NiSbSe4 (space group C2/m), under 2 GPa by MS-B86bl → density of states N(E) averaged over approximately E_F ± 0.2 eV 0.598 states/eV per atom
VPd2Ge (space group I4/mmm) by r2SCAN (remark: not the ground state) → magnetic moment 0.31 μB/atom
Ga3AlTeSe3 (space group P3m1), at 1 GPa by rev-vdW-DF2 → CBM effective mass 0.10 mₑ
calcium titanate (space group Amm2) by HSE06 → calculated bandgap energy 3.83 eV [expt.: CaTiO3 (orthorhombic perovskite, Pnma): band gap = 3.5 eV]
Hf4MoSi3 (space group I4/mcm) by PBEsol → density of states N(E) averaged over approximately E_F ± 0.4 eV 0.549 states/eV per atom
Rb2TaNbO6 (space group Imm2) by r2SCAN (remark: doubtful) → directionally averaged hole effective mass (harmonic mean) 1.657 mₑ
Hf3ZrSe3Te5 (space group P3m1), under 1 GPa by rev-vdW-DF2 → density of states N(E) averaged over approximately E_F ± 0.4 eV 0.281 states/eV per atom
La2TiN2Se2 (space group I4/mmm) by PBEsol → elastic stiffness c44 47.06 GPa, polycrystalline Poisson's ratio ν (Hill average) 0.247, polycrystalline longitudinal sound velocity 5.354 km/s, transverse elastic wave velocity in the polycrystal 3.103 km/s, Debye characteristic temperature from elastic data 390.1 K